First-principles data

* Mg14SiSb (P-6m2), neutral N interstitial, 32-atom cell, from the pure elements: vdW-DF-cx (remark: doubtful: it includes the strain energy of another functional's geometry) E$_f$ -2.06 eV
* gamma-CsPbI3 (Pnma), (010) surface, 9.5 Å film: r2SCAN IP 5.94 eV [lab value: CsPbI3 (orthorhombic perovskite, Pnma): ionisation energy = 6.25 eV (film, UPS with fitted band onset)]
* Y3ScAg2 (P4/mmm), (101) surface, 13.6 Å film: r2SCAN average DOS within approximately ±0.2 eV of the Fermi level 1.079 states/eV per atom
* wurtzite CdS, point defect Cu$_\text{Cd}$, on 1 of 18 sublattice sites: r2SCAN total spin moment m$_s$ of the cell 1 μB, maximum local spin moment 0.371 μB
* wurtsalt ZnZrN$_2$, (11$\bar{2}$0) surface, film thickness 4.9 Å: PBEsol IP 4.24 eV
* NiCu$_2$Al (I$\bar{4}$m2, no. 119): rVV10 average DOS within approximately ±0.4 eV of the Fermi level 0.403 states/eV per atom
* Nb$_2$WSi$_2$ (P4/mbm, no. 127), (100) surface, film thickness 9.8 Å: PET-OMat-S (machine-learned potential) specific surface energy 2.29 J/m2
* TaNb5C3 (R3), neutral Nb vacancy (site 3 of 3), 36-atom cell, from the pure elements: PET-MAD-S 1.6 (machine-learned potential) E$_f$ 4.37 eV
* Bi$_2$SnO$_5$ (Cmc2$_1$, no. 36): GW (G0W0@HSE06) calculated VBM–CBM gap 3.35 eV
* Ba$_2$InReO$_6$ (Fm$\bar{3}$m, no. 225), point defect Zn$_\text{In}$, on 1 of 4 sublattice sites: vdW-DF2 average DOS within approximately ±0.4 eV of the Fermi level 0.360 states/eV per atom, spin polarization near the Fermi level 84.78 %, total spin moment m$_s$ of the cell 6.998 μB, maximum local spin moment 1.294 μB
* ZrTiZn4 (F-43m), neutral Zr vacancy, 24-atom cell, from the pure elements: r2SCAN E$_f$ 2.90 eV
* Sr$_3$SiS (Imma, no. 74): r2SCAN Debye temperature from elastic wave velocities 222.6 K